1. NbP (space group I4₁md, #109): optB88-vdW lowest optical phonon at the zone centre (negative if imaginary) 173.8 cm⁻¹
2. GaAlN2 (space group P3m1): DFT-PBEsol mean electronic relative permittivity 5.233, long-wavelength refractive index (mean over directions) 2.288, birefringence (extraordinary less ordinary index) 0.039; vs experiment: Al0.5Ga0.5N (alloy, P63mc): electronic permittivity 4.4 (film, in the basal plane, infrared ellipsometry)
3. Pb4Zr2Sb2O13 (space group Imm2), -1.2% uniaxial strain along [100]: rSCAN calculated smallest direct gap 2.465 eV
4. Co₃NiCu₃In (space group P6̄m2, #187): LAK density of states within about 0.2 eV of the Fermi level 0.704 states/eV per atom, spin polarisation near the Fermi level -63.59 %, largest spin moment on one atom 1.938 μB